ordered W₀.₅Mo₀.₅O₃ [P4cc, no. 103], +1.5% uniaxial strain parallel to [001] | GGA-PBEsol | volume 13.6 Å³ per atom
Li₂CO₃ (dilithium carbonate) [C2/c, no. 15] | GGA-PBE | volume 9.0 Å³ per atom [expt.: volume 9.74 Å³/atom (diffraction)]